tin(II) oxide (SnO), sheet / MACE-MPA-0 (machine-learned potential) / minimum optical phonon frequency ω_min at the Γ point (imaginary modes negative) 78.00 cm^-1
WTe2, sheet, -0.75% biaxial strain in its plane / HSE06@PBE (remark: doubtful: the step to a band edge, which was taken from another method's bands, may not hold here) / E_vac − E_VBM 4.81 eV
ordered Sn0.3125Ge0.0625Si0.625 (P2), (100)-plane biaxial strain: +2% / mBJ / calculated smallest direct gap 0.332 eV
H2Mg2SiO5 (Imm2), -1% biaxial strain in the (001) plane / MACE-MPA-0+D3(BJ) (machine-learned potential) / V/N 11.6 Å³ per atom
Sn9Si3O16 (C222) / MACE-MPA-0 (machine-learned potential) / minimum optical phonon frequency ω_min at the Γ point (imaginary modes negative) 47.05 cm^-1
spinel cadmium selenochromite (Fd-3m), uniaxial strain ε = -2% along [111] / CHGNet 0.3.0 (machine-learned potential) / V/N 22.8 Å³ per atom; vs experimental value: unstrained CdCr2Se4 (Fd-3m): volume = 22.12 Å³/atom (diffraction)
rutile iridium(IV) oxide, (001)-plane biaxial strain: +1.5% / DFT-PBEsol / minimum optical phonon frequency ω_min at the Γ point (imaginary modes negative) 179.2 cm^-1
rhombohedral perovskite lanthanum aluminium oxide, uniaxial strain ε = +1.6% along [1-100] / DFT (LDA) / minimum optical phonon frequency ω_min at the Γ point (imaginary modes negative) 45.66 cm^-1 / direction-averaged optical dielectric constant 4.733 / static refractive index n(0) averaged over directions 2.176; vs experimental value: unstrained LaAlO3 (R-3c): refractive index = 2 (at 1240 nm, spectroscopic ellipsometry); unstrained LaAlO3 (perovskite, R-3c): electronic permittivity = 4.51 (single crystal, FTIR reflectivity with factorized TO-LO fit)
scheelite-type sodium rhenate(VII), (001)-plane biaxial strain: +3.6% / WC / V/N 14.3 Å³ per atom
WTi2VO8 (Pm) / DFT-PBEsol / cell parameter a 4.652 Å / b 2.888 Å / lattice constant c 9.320 Å / calculated density 6.081 g/cc / mean nearest-neighbour distance 1.921 Å / β (conventional cell) 90.68 deg
AlInGa6Sb8 (F-43m), at 0.5 GPa / DFT-r2SCAN / calculated smallest direct gap 0.413 eV
ZrTiN2 (P4/mmm) / DFT-r2SCAN / N(E) within ~0.2 eV of EF 0.402 states/eV per atom / average band velocity magnitude at EF 7.551 10⁵ m/s
Bi4Ti3O12 (C2/m) / PBE+U (remark: doubtful: it includes the strain energy of another functional's geometry) / energy relative to the I4/mmm phase -27.58 meV atom⁻¹
zinc-blende gallium mononitride, (001)-plane biaxial strain: +0.75% / GFN1-xTB (tight binding) / V/N 13.0 Å³ per atom; vs experimental value: unstrained GaN (P63mc): volume = 11.52 Å³/atom (diffraction)
Pt3TeSe5 (P31m) / DFT (LDA) / N(E) within ~0.2 eV of EF 0.295 states/eV per atom
TaW3S6Te2 (P-6m2), (0001)-plane biaxial strain: -1.5% / PBE+D3(BJ) / cell parameter a 3.213 Å / lattice constant c 25.11 Å / calculated density 8.729 g/cc / mean nearest-neighbour distance 2.496 Å / minimum distance from S to its nearest neighbors 2.420 Å / maximum distance from S to its first-shell neighbors 2.448 Å
w-boron monoarsenide / DFT-r2SCAN / calculated density 5.197 g/cc / mean nearest-neighbour distance 2.067 Å / cell parameter a 3.367 Å / lattice constant c 5.579 Å / avg. NN distance at the As site (4 neighbors) 2.072 Å; vs experimental value: BAs (zincblende, F-43m): density = 5.22 g/cm³ (300 K)
Mn2Fe5 (R-3m) / MACE-MPA-0 (machine-learned potential) / V/N 10.9 Å³ per atom
TiSnSe2Te2, sheet / DFT-PBEsol (remark: doubtful) / work function 5.03 eV
TaRuCoAl (P4mm) / PET-OMat-S (machine-learned potential) / formation energy per atom -0.50 eV/atom
LaBiFe2O6 (R3), spin-polarized, FM / revTPSS / N(E) within ~0.2 eV of EF 0.519 states/eV per atom / DOS spin polarization near EF -44.93 % / largest on-site spin moment 3.615 Bohr magnetons
rutile vanadium(IV) oxide (P42/mnm), +2.25% shear, axes [001] and [110] / revTPSS / magnetic moment per atom 0.33 Bohr magnetons per atom
MgScGaSnN4 (Pm) / DFT (LDA) / V/N 13.0 Å³ per atom
KScZr2O6 (Amm2) / WC / calculated smallest direct gap 3.686 eV
ZnO (P42/mnm), +0.5% biaxial strain in the (001) plane / DFT-PBE (remark: doubtful) / static dielectric constant ε0 10.3; vs experimental value: unstrained ZnO (wurtzite, P63mc): static permittivity = 8.5 (298 K)
Zr10AlPb6Sn (P-31m), uniaxial strain ε = +1.5% along [11-20] / DFT-r2SCAN / V/N 22.9 Å³ per atom
Pb5Si3 (R3m) / LAK (remark: doubtful: it includes the strain energy of another functional's geometry) / formation energy per atom 0.43 eV/atom
LiAu2Sb2 (I4/mmm), under 2 GPa pressure / DFT-r2SCAN (remark: doubtful: it relaxed to a cell whose proportions differ from the given one's by over 8%) / V/N 24.1 Å³ per atom
Ti7NiSi8 (Pm) / BLYP (remark: doubtful: it includes the strain energy of another functional's geometry) / formation energy per atom -0.39 eV/atom
As3InO4Se2 (Amm2) / DFT-PBEsol / calculated density 6.335 g/cc / mean nearest-neighbour distance 2.213 Å / cell parameter a 5.024 Å / b 5.028 Å / lattice constant c 11.65 Å / avg. NN distance at the As site (4 neighbors) 2.058 Å
Pt2Hg2O7 (Fd-3m) / AM05 (remark: doubtful) / N(E) within ~0.4 eV of EF 0.504 states/eV per atom
NaTl3 (Pm-3m) / DFT-PBEsol / minimum optical phonon frequency ω_min at the Γ point (imaginary modes negative) 43.78 cm^-1